GGA-PBE run on AlO4Ta(110) slab (C2/m, #12), 7.2 Å film finished: average nearest-neighbour interatomic distance = 1.808 Å, film thickness (nucleus to nucleus) = 6.444 Å, minimum interatomic distance = 1.743 Å
LDA run on SSeSn2 (Pmc21, #26), ultrathin sheet, 3 layers finished: calculated direct band gap = 0.918 eV
LDA run on hexagonal GeO2 (remark: doubtful: it includes the strain energy of another functional's geometry) finished: formation energy per atom = -1.74 eV per atom; vs experiment: formation enthalpy -540.1 kJ/mol (quartz form, 298 K)
LDA run on spinel Ga2MgO4 finished: a-axis lattice constant = 8.280 Å; vs experiment: a = 8.286 Å (spinel, single crystal)
LDA run on Al2CS (R3m), (11-20) surface, 3.4 Å film finished: E_vac − EF = 4.55 eV
LDA run on B1 SSc(001) slab, 10.3 Å film finished: DOS within ~0.2 eV of EF = 0.646 states/eV per atom
PBE+D3(BJ) run on 3R-GaSe, Hg(Ga) center (site 2 of 2), 1 in 14 finished: substitutional energy = 1.26 eV
revPBE run on N5Sc4Y(100) slab (C2/m, #12), 18.8 Å film finished: calculated direct band gap = 0.362 eV
GGA-PBEsol run on CoPdSi2(100) slab (P21, #4), 4.6 Å film finished: surface formation energy = 1.21 J/m²
GGA-PBE run on B2 NiAl (Pm-3m), (110) surface, 6.1 Å film finished: surface formation energy = 1.58 J/m²
GGA-PBE run on InSb3Se4TeS, sheet (remark: doubtful: it includes the strain energy of another functional's geometry) finished: formation energy per atom = -0.25 eV per atom
GGA-PBEsol run on B2Co2La(100) slab (I4/mmm, #139), 3.6 Å film finished: DOS within ~0.2 eV of EF = 0.492 states/eV per atom
PBE+D3(BJ) run on Janus PtSSe (P3m1) finished: formation energy per atom = -0.41 eV per atom
PBE+D3 run on wurtzite AlN (P63mc), (11-20) surface, 6.3 Å film finished: valence band maximum below the vacuum level = 5.79 eV; vs experiment: AlN (P63mc): ionisation energy 9.5 eV (air-exposed epitaxial film, unchanged after sputter and anneal, synchrotron ARUPS)
LDA run on Li4SSe3 (P3m1, #156) finished: volume per atom = 17.3 Å3/atom
WC run on C54 Si2Ti(001) slab, 6.4 Å film finished: E_vac − EF = 3.84 eV; vs experiment: Si2Ti (Fddd): work function 3.95 eV
GGA-PBE run on SnPbSi4Ge6 (Pm), neutral Pb interstitial, 24-atom cell finished: DOS within ~0.4 eV of EF = 0.221 states/eV per atom
MS2 run on Cl6CsKTa (I-4m2, #119) finished: energy of mixing ΔE_mix (reference states: Cs2TaCl6 and K2TaCl6, both in space group Fm-3m) = 6.341 meV/atom
GGA-PBEsol run on β-GeTe finished: a-axis lattice constant = 5.893 Å, crystal density = 6.500 g/cm3, average nearest-neighbour interatomic distance = 2.946 Å, minimum interatomic distance = 2.946 Å; vs experiment: a = 6.01 Å (rocksalt), density 6.14 g/cm³ (halite)
revPBE+D3(BJ) run on cubic H2Lu finished: DOS within ~0.2 eV of EF = 0.194 states/eV per atom, average electron speed at the Fermi level = 7.179 10⁵ m/s
r²SCAN run on CoPt(11-20) slab (R-3m, #166), 6.6 Å film (remark: doubtful: it includes the strain energy of another functional's geometry) finished: surface formation energy = 2.07 J/m²
PBE+D3 run on alpha-OSn (P4/nmm, #129) finished: DOS within ~0.2 eV of EF = 0.038 states/eV per atom
GGA-PBE run on C2SiTi(11-20) slab (R3m, #160), 4.8 Å film finished: surface formation energy = 2.06 J/m²
GGA-PBEsol run on L10 FePt (P4/mmm), (101) surface, 17.5 Å film finished: DOS within ~0.2 eV of EF = 0.772 states/eV per atom, spin polarization near the Fermi level = -46.99 %, largest local magnetic moment (spin contribution) = 2.970 μ_B
GGA-PBEsol run on CdHgTe2 (Fdd2, #43) finished: volume per atom = 34.4 Å3/atom
r²SCAN+D3(BJ) run on HgMg3S2Se2(11-20) slab (P3m1, #156), 10.4 Å film finished: electron affinity χ = 3.95 eV
MACE-MPA-0 (machine-learned potential) run on IrMo (P-6m2, #187) finished: volume per atom = 14.8 Å3/atom; vs experiment: IrMo (Pmma): volume 14.64 Å³/atom (diffraction)
optB88-vdW run on HfS4Ti (Pc, #7), P(S) center (site 4 of 4), 1 in 16 (remark: doubtful: the moment doesn't fit the electron count, so bands are partly filled on this k-mesh) finished: net μ_spin per cell = 0.711 μ_B, largest local magnetic moment (spin contribution) = 0.248 μ_B
vdW-DF-cx run on AlTi(100) slab (P4/nmm, #129), 9.8 Å film finished: DOS within ~0.2 eV of EF = 0.966 states/eV per atom
GGA-PBE run on Ba4OS3 (Pm-3m, #221) (remark: doubtful: it includes the strain energy of another functional's geometry) finished: energy of mixing ΔE_mix (reference states: BaO and BaS, both in space group Fm-3m) = 128.4 meV/atom
GGA-PBE run on hcp Hf(10-10) slab (P63/mmc, #194), 13.7 Å film finished: DOS within ~0.2 eV of EF = 1.166 states/eV per atom
AM05 run on wurtzite AlP (P63mc) finished: calculated direct band gap = 2.333 eV; vs experiment: AlP (F-43m): smallest direct gap 3.55 eV (300 K)